Computed values

Formula & Symmetry & Case & Theory & Remark & Result & expt. \\
\hline
Hf3Zr2Se10 & C2/m & - & rVV10 & - & formation enthalpy -1.29 eV/atom & - \\
In₅NP₄ & #8 & neutral In-site vacancy (V_In) (site 2 of 5), relative to the pure elements, supercell of 30 atoms & PET-OMat-S+D3(BJ) (machine-learned potential) & - & E_form 3.82 eV & - \\
HfSn2PtS8 & P3m1 & neutral Sn-on-S antisite (site 7 of 8), 36-atom cell, from the pure elements & DFT-HSE06 & doubtful: it includes the strain energy of another functional's geometry & E_form 2.11 eV & - \\
MnGeCl4 & C2/m & sheet, 1 layer & DFT (LDA) & - & largest atomic spin magnetic moment 4.311 μB & - \\
Rb₂MnF₅ & #123 & Mg incorporated on the Mn sublattice (Mg_Mn), 1 in every 4 substituted & PBEsol+U & doubtful: the moment doesn't fit the electron count, so bands are partly filled on this k-mesh & net spin magnetization integrated over the cell 3.161 μB; largest atomic spin magnetic moment 3.667 μB & - \\
Ba₅Ga & #123 & - & DFT-HSE06 & - & mean density of states in a window of roughly ±0.4 eV centred on E_F 1.172 states/eV per atom & - \\
Sn₂In₃AuS₈ & #160 & neutral Sn-site vacancy (V_Sn) (4-fold site), cell size N_atoms = 28 & DFT-r2SCAN & - & average outward displacement of the defect's nearest neighbors -0.024 Å; largest displacement magnitude among host-lattice atoms 0.314 Å & - \\
Fe₂Co₂Pt & #160 & neutral antisite Pt on the Fe sublattice (Pt_Fe) (next to 6 Co and 6 Fe), cell size N_atoms = 35 & DFT-PBEsol & - & mean density of states in a window of roughly ±0.4 eV centred on E_F 1.100 states/eV per atom; spin polarization around the Fermi energy -45.16 %; net spin magnetization integrated over the cell 59.7 μB; largest atomic spin magnetic moment 2.728 μB & - \\
In₅Al₂PAs₆ & #119 & neutral In self-interstitial (Inᵢ), cell size N_atoms = 28 & DFT-r2SCAN & - & largest displacement magnitude among host-lattice atoms 1.764 Å & - \\
B19 TiAu martensite & - & - & DFT-r2SCAN & - & mean density of states in a window of roughly ±0.4 eV centred on E_F 0.750 states/eV per atom; spin polarization around the Fermi energy 18.94 %; Hill shear modulus 50.87 GPa; polycrystalline Young's modulus (Hill) 136.7 GPa; largest atomic spin magnetic moment 0.985 μB; ν_VRH 0.343 & ordered moment = 0.15 μB (orthorhombic Pmma, for Ti, neutron diffraction) \\
CsSnS₃ & #2 & (110) surface plane, film 14.4 angstroms in thickness & TASK & - & ionisation energy 5.39 eV & - \\
CdHg3Se4 & I-42m & Cl substituting for Se, 1 in 16 & DFT-r2SCAN & - & substitution energy E_sub -0.33 eV & - \\